Hf4Zr2CN5 (C2/m), (010) surface, 9.6 Å film by r2SCAN => surface energy 2.96 J m-2
AsCaMg₂P (P3m1, No. 156), neutral P on the As site (P_As), supercell of 45 atoms by r2SCANh => calculated largest spacing between adjacent energy levels near the Fermi level 2.224 eV, calculated E_LUMO − E_HOMO 2.224 eV
Al₃CuGe₂Y₃ (P31m, No. 157), neutral Al vacancy (V_Al), supercell of 27 atoms by PBEsol => near-Fermi-level density of states (DOS, window half-width ≈ 0.4 eV) 0.447 states/eV per atom
PtPdTeSe3 (Pc), (010) surface, 12.0 Å film by PBEsol => work function 4.77 eV
ordered GaP₀.₅As₀.₅, slab model of the (010) surface, ~14 Å thick ({11-20} of the parent hexagonal lattice) by LDA => VBM depth below vacuum 5.06 eV
Al₃Np (Pm3̄m, No. 221) by PBEsol+SOC (remark: not the ground state) => near-Fermi-level density of states (DOS, window half-width ≈ 0.4 eV) 1.438 states/eV per atom, largest local magnetic moment (spin contribution) 3.043 μB, largest absolute orbital contribution to an atom's magnetic moment 3.089 μB; vs lab value: ordered moment 1.3 μB (polycrystal, for Np, neutron diffraction and 237Np Mössbauer spectroscopy)
Chevrel-phase YMo6S8 (R-3), neutral S vacancy (next to 4 Mo), 30-atom cell by r2SCAN+SOC => near-Fermi-level density of states (DOS, window half-width ≈ 0.4 eV) 0.360 states/eV per atom
C₃Nb₂V₂ (R3m, No. 160), Mn substitutional on Nb (Mn_Nb) (6-fold site), 1/8 substitution by r2SCAN => ΔE_sub 2.50 eV
AlIn₃N₆Sc₂ (P31m, No. 157) by DSH => calculated largest spacing between adjacent energy levels near the Fermi level 2.705 eV, calculated E_LUMO − E_HOMO 2.705 eV
As₂GeMg (I4̄2d, No. 122), Si substitutional on Ge (Si_Ge), 1/8 substitution by vdW-DF3-opt1 => ΔE_sub -0.22 eV
AlFeMn₂ (F4̄3m, No. 216) by PBEsol (remark: doubtful) => near-Fermi-level density of states (DOS, window half-width ≈ 0.4 eV) 1.030 states/eV per atom, spin polarization near E_F 76.56 %
auricupride (AuCu₃), Re substitutional on Au (Re_Au), 1/8 substitution by HSE06 => near-Fermi-level density of states (DOS, window half-width ≈ 0.4 eV) 0.236 states/eV per atom
Ag₂NiZn₅ (I4/mmm, No. 139), (100) surface, 10.0 Å thick film by HSE06 => near-Fermi-level density of states (DOS, window half-width ≈ 0.2 eV) 0.222 states/eV per atom
Sb₂SnZr₅ (C2/c, No. 15), In substitutional on Sn (In_Sn), 1/4 substitution by r2SCAN+SOC (remark: doubtful: it includes the strain energy of another functional's geometry) => ΔE_sub 0.27 eV
AuI₄K₅ (I4/mmm, No. 139), neutral K vacancy (V_K) (next to 6 I), 30-atom simulation cell, with respect to the elemental phases by SevenNet-0 (machine-learned potential) => E_form 2.26 eV
H₆NiSr (R3̄m, No. 166) by PBEsol => bulk modulus K 41 GPa
Ba5BiSbO2 (Cm) by PBEsol+D3 => atomic volume 32.6 Å³ per atom
W2Fe3P (P63/mmc) by PBEsol => near-Fermi-level density of states (DOS, window half-width ≈ 0.4 eV) 1.217 states/eV per atom, spin polarization near E_F -25.70 %, largest local magnetic moment (spin contribution) 0.723 μB
Ag₇Al₅Y (C2, No. 5), Ge substitutional on Al (Ge_Al) (next to 6 Ag and 4 Al), 1/10 substitution by PBEsol => ΔE_sub 0.47 eV
thortveitite (O₇Sc₂Si₂) (C2/m, No. 12), C substitutional on Si (C_Si), 1/6 substitution by HSE06 => ΔE_sub 6.43 eV
Cs₂K₂Sb₂Zn (R3̄m, No. 166), neutral Sb vacancy (V_Sb), supercell of 28 atoms by r2SCAN+D4 => cell spin magnetic moment 0.994 μB, largest local magnetic moment (spin contribution) 0.079 μB
Zn2SSe (Pm), F substituting for S (site 3 of 3), 1 in 6 by r2SCAN => calculated largest spacing between adjacent energy levels near the Fermi level 1.120 eV, calculated E_LUMO − E_HOMO 0.000 eV
LuTi15Co16 (Fm-3m) by r2SCAN => near-Fermi-level density of states (DOS, window half-width ≈ 0.4 eV) 0.595 states/eV per atom, spin polarization near E_F 60.44 %, largest local magnetic moment (spin contribution) 1.414 μB
O₃Sn₂Zn (Pmmn, No. 59), 2D sheet, 1 monolayer by r2SCAN+D3(BJ) => VBM depth below vacuum 5.52 eV